Simulation summary

formula & space group & case & method & remark & result & expt. \\
\hline
Mg$_{2}$Cd$_{3}$Se$_{5}$ & No. 166 & +5.4% shear strain between [1-100] and [11-20] & DD-r2SCANH & - & theoretical smallest direct gap 1.734 eV & - \\
SrCuAgGeS3Se & P1 & at 4 GPa & BEEF-vdW & - & theoretical smallest direct gap 0.886 eV & - \\
ZnGa2Te4 & R-3m & - & HSE06+D3(BJ) & - & theoretical smallest direct gap 0.853 eV & ZnGa2Te4 (defect chalcopyrite, I-4): band gap = 1.35 eV (298 K, structure uncertain) \\
HgAl4As4S & R3m & - & hybrid DFT (HSE06) & - & theoretical smallest direct gap 2.021 eV; hole mass (harmonic mean over directions) 0.265 m_e & - \\
MgZnSeS & P1 & on the lattice of MgCdSeS & HISS & - & theoretical smallest direct gap 2.885 eV & - \\
CuPS$_{3}$ & No. 136 & at 2 GPa & DD-RSH-CAM & - & theoretical smallest direct gap 2.829 eV & CuPS3 (P42/mnm) at ambient pressure: band gap = 2.2 eV (298 K, UV-vis diffuse reflectance) \\
PtSnSeS$_{2}$ & No. 12 & - & DD-r2SCANH & - & theoretical smallest direct gap 2.125 eV & - \\
β-lead(II) oxide & No. 57 & -1% biaxial strain in the (100) plane & hybrid DFT (HSE06) & - & theoretical smallest direct gap 3.252 eV & unstrained PbO (P4/nmm): smallest direct gap = 2.84 eV (300 K, optical absorption) \\
YAuSSe & No. 35 & - & hybrid DFT (HSE06) & - & theoretical smallest direct gap 1.205 eV & - \\
Cu$_{2}$CdGeS$_{2}$Se$_{2}$ & No. 42 & -3.6% biaxial strain in the (001) plane, other dimensions held & r2SCAN+rVV10 & - & theoretical smallest direct gap 0.715 eV & - \\
Pb$_{3}$GeS$_{3}$Se & No. 47 & - & HSEsol & doubtful: the gap is so narrow that the bands may be crossed or inverted & theoretical smallest direct gap 0.124 eV & - \\
Ge$_{2}$SiN$_{4}$ & No. 74 & -2.25% biaxial strain in the (001) plane & PBE0 & - & theoretical smallest direct gap 4.534 eV & - \\
Au2GeO3 & Cc & - & hybrid DFT (HSE06) & - & theoretical smallest direct gap 1.740 eV & - \\
InAl$_{3}$P$_{3}$Sb & No. 25 & +3% biaxial strain in the (001) plane, other dimensions held & DD-PBE0 & - & theoretical smallest direct gap 1.528 eV & - \\
MgV2O6 & C2/m & -1.6% biaxial strain in the (001) plane & hybrid DFT (HSE06) & doubtful: this method may have relaxed the cell to another structure than the given one & theoretical smallest direct gap 4.402 eV & - \\
MgCdZnS$_{3}$ & No. 160 & -2% uniaxial strain along [11-20] & DFT (r2SCAN) & - & theoretical smallest direct gap 2.224 eV & - \\
bismuth oxyfluoride & No. 156 & - & vdW-DF3-opt2 & - & theoretical smallest direct gap 2.491 eV & BiOF (P4/nmm): band gap = 3.64 eV \\
In2STe2 & Imm2 & - & DFT-PBEsol & - & theoretical smallest direct gap 0.849 eV & - \\
Mg2Cd3HgSe6 & P3m1 & - & mBEEF & - & theoretical smallest direct gap 0.947 eV & - \\
kesterite ZnAg2GeS4 & #82 & in the Ag2ZnSiS4 lattice & hybrid DFT (HSE06) & - & theoretical smallest direct gap 2.255 eV & unstrained ZnAg2GeS4 (tetragonal, I-42m): band gap = 2.5 eV \\
CsMg$_{4}$Bi$_{3}$ & No. 123 & - & hybrid DFT (HSE06) & - & theoretical smallest direct gap 1.275 eV & - \\
NaLiS & No. 129 & - & LAK & - & theoretical smallest direct gap 4.319 eV & - \\
Cs4TlF5 & I4 & - & hybrid DFT (HSE06) & - & theoretical smallest direct gap 5.989 eV & - \\
fluorine & No. 87 & - & HSE06+D3(BJ) & - & theoretical smallest direct gap 6.976 eV & - \\